Simulation summary

[PBEsol] InAgRb2Cl6 double perovskite, (001)-plane biaxial strain: -1.5%: theoretical E_gap = 0.64 eV
[PBE] ferruccite (sodium fluoroborate), (001) biaxial strain, ε_∥ = +2%, ε_⊥ = 0: average nearest-neighbor distance = 1.572 Å, shortest B–neighbor distance in the first coordination shell = 1.416 Å, longest B bond length in the first coordination shell = 1.423 Å
[r2SCAN] Ti2ZrPb3O9 in Cmmm, 4 GPa: theoretical E_g (direct) = 2.468 eV
[PBE] L11 PtCu in R-3m: Fermi-surface average of v_F = 6.964 10⁵ m/s
[PET-OMAD-S (machine-learned potential)] TiTaNbCo9 in P4mm, +0.8% biaxial strain in the (001) plane: atomic volume = 11.4 Å^3/atom
[SevenNet-0 (machine-learned potential)] NiPdIr2Si4 in Pm (remark: doubtful: it relaxed to a cell whose proportions differ from the given one's by over 8%): VRH shear modulus G = 47.89 GPa, VRH-averaged elastic modulus E = 131.6 GPa
[LDA+U] cubic strontium nickel molybdate: largest atomic spin magnetic moment = 1.751 Bohr magnetons [experimental value: Sr2NiMoO6 (I4/m): ordered moment = 1.92 μB (for Ni, 2 K, neutron powder diffraction)]
[HSE06] tetragonal perovskite BTO, +1% uniaxial strain parallel to [100]: theoretical E_g (direct) = 3.606 eV [experimental value: unstrained BaTiO3 (tetragonal, P4mm): smallest direct gap = 3.13 eV (single crystal, 298 K, from k^2 extrapolation, optical absorption edge)]
[optB86b-vdW] SnGeSi2O8 in Pmmm: hole effective mass m_h* harmonically averaged over directions = 1.433 m₀
[PET-MAD-S 1.6+D3(BJ) (machine-learned potential)] BiAgO2 in R-3m: atomic volume = 18.2 Å^3/atom
[MACE-MPA-0 (machine-learned potential)] half-Heusler TbNiSb in F-43m: lowest ω_opt(Γ) (< 0 if imaginary) = 149.9 1/cm
[PBE] Co9NbTa2 in P-3m1, (10-10)-plane biaxial strain: +1%: c-axis lattice parameter = 6.355 Å, density = 11.23 g/cc, average nearest-neighbor distance = 2.562 Å, shortest Ta–neighbor distance in the first coordination shell = 2.562 Å, longest Ta bond length in the first coordination shell = 2.594 Å, out-of-plane strain normal to (10-10) = -0.658 %